Task: estimate the DFT (PBEsol) result for Ca5B3O9F in Cm, No. 8 (-0.75% strain applied along the [010] axis).
Answer: lowest zone-center optical phonon frequency (negative if imaginary) 35.29 cm^-1, one-third of the trace of the high-frequency dielectric tensor 2.991 and orientationally averaged refractive index in the long-wavelength limit 1.729

Measurements on unstrained GaAs0.4P0.6 (alloy, F-43m) find a band gap of 2.1 eV (300 K).
Q: What does HSE06 hybrid DFT give for Ga5P3As2 in Imm2, No. 44 (at the lattice parameters of In5P3As2)?
A: The calculated bandgap energy is 0.2 eV.

As measured, Al0.5Ga0.5N (alloy, wurtzite, P63mc) has a hole mobility of 2.7 cm²/(V s) (film, 2.2e+17 carriers per cm³, p-type, Mg-doped, on AlN/sapphire template).
Task: estimate the PBEsol on HSE06 bands + SOC result for GaAlN2 in R3m, No. 160 (at 6 GPa) (remark: doubtful).
Answer: mobility of holes in the c direction at 300 K 17.31 cm²/Vs

Task: estimate the r2SCAN+D3(BJ) result for PoTeSe4 in P2/m, No. 10.
Answer: lowest zone-center optical phonon frequency (negative if imaginary) 15.03 cm^-1